DFT results

At the r²SCAN level, Cu3Ni2 (space group #71) ((100)-plane biaxial strain: +2%, cell clamped out of plane) (remark: doubtful) shows a spin polarisation in the vicinity of the Fermi level of -60.14 %, an energy relative to the unstrained structure of 10.53 meV/atom and an average in-plane stress (tensile positive) of 7.533 GPa.
At the PET-OMAD-S+D3(BJ) (machine-learned potential) level, In7N2PAs4 (space group Imm2) shows a min. optical phonon freq. at Γ (imag. as negative) of 31.26 1/cm.
At the rev-vdW-DF2 level, MnS2 (space group #186) (magnetic ordering: 90° spiral) shows a net spin moment of 0.00 μB per atom.
At the MACE-MPA-0 (machine-learned potential) level, InRh6V (space group #123) shows an elastic modulus C44 of 119.1 GPa, a Poisson's ratio (Voigt–Reuss–Hill average) of 0.294, a longitudinal wave speed c_L in a polycrystal of 5.713 km/s, a polycrystalline shear wave velocity of 3.086 km/s and a θ_D from elastic constants of 419.1 K.
According to PET-OMat-S+D3(BJ) (machine-learned potential), F5I (space group #36) ((001) in-plane biaxial strain of +1%) has an average volume per atom of 17.2 Å³ per atom. When unstrained F5I (C2/c) is measured, the volume is 15.91 Å³/atom (diffraction).
At the r²SCAN level, Ga5NAs3P (space group R3m) shows a theoretical density of 5.152 g cm⁻³, a mean nearest-neighbour distance of 2.280 Å, an a-axis lattice constant of 3.837 Å, a c-axis lattice parameter of 46.91 Å and an avg. NN distance at the P site (4 neighbors) of 2.353 Å.
According to SevenNet-0 (machine-learned potential), AlBN4Sc2 (space group #187) has an average volume per atom of 11.5 Å³ per atom.
According to r2SCAN+D3(BJ), C9H14Cl6N2O4 (space group #4) (remark: doubtful: it includes the strain energy of another functional's geometry) has a formation energy of -0.45 eV per atom.
According to r2SCAN+D3(BJ), RuO4 (space group C2/c) (+2% biaxial strain in the (001) plane) has an average volume per atom of 15.0 Å³ per atom.
According to PET-OMat-S (machine-learned potential), LaScP2 (space group R-3m) has an average volume per atom of 23.0 Å³ per atom.
According to PBEsol+SOC, cubic CaO3Ru (space group #221) has a near-Fermi-level density of states (DOS, window half-width ≈ 0.2 eV) of 0.613 states/eV per atom, a maximum local spin moment of 0.922 Bohr magnetons and a maximum absolute local orbital moment of 0.029 Bohr magnetons.
At the HSE level, AgBr5ClCs2Sn (space group #107) shows a min. optical phonon freq. at Γ (imag. as negative) of 20.14 1/cm.
According to r²SCAN, SSn (space group #11) ((010) in-plane biaxial strain of +3%) has an average volume per atom of 26.3 Å³ per atom. When unstrained SSn (Pnma) is measured, the volume is 24.31 Å³/atom (diffraction).
According to GW (G0W0@HSE06), Mg3O8Si2Sn (space group #12) ((100) in-plane biaxial strain of -1%) has a computed band gap of 4.21 eV.
According to AM05, AuCu2In (space group #123) has a near-Fermi-level density of states (DOS, window half-width ≈ 0.2 eV) of 0.283 states/eV per atom and an average Fermi velocity of 11.28 10⁵ m/s.
According to rVV10, C16H8Br8GaS4Se8 (space group #15) (+0.5% strain applied along the [001] axis) has a near-Fermi-level density of states (DOS, window half-width ≈ 0.4 eV) of 0.073 states/eV per atom.
At the HSE12+SOC level, CuGa2Zn (space group #63) shows a computed band gap of 0.00 eV.
At the HSE level, PbZn3S3Te (space group R3m) shows a computed minimum direct band gap of 1.962 eV.
At the r²SCAN level, O4WZn (space group #13) (+2% strain applied along the [001] axis) shows an average volume per atom of 11.1 Å³ per atom. When unstrained O4WZn (P2/c) is measured, the volume is 11.03 Å³/atom (diffraction).
According to GGA-PBEsol, LaYO2Te (space group I4mm) has a formation energy of -3.02 eV per atom.
According to LDA, GaNiV (space group #194) has a computed band gap of 0.00 eV.
According to HSE, BaF6Sn (space group #225) ((111) in-plane biaxial strain of -1.6%) has a computed band gap of 8.16 eV.
According to optB86b-vdW, Zr3Ni4Si3Ge (space group Imm2) has a near-Fermi-level density of states (DOS, window half-width ≈ 0.4 eV) of 0.415 states/eV per atom.
According to r²SCAN, BaIrRhSi2 (space group #119) (remark: doubtful) has a c-axis lattice parameter of 12.14 Å.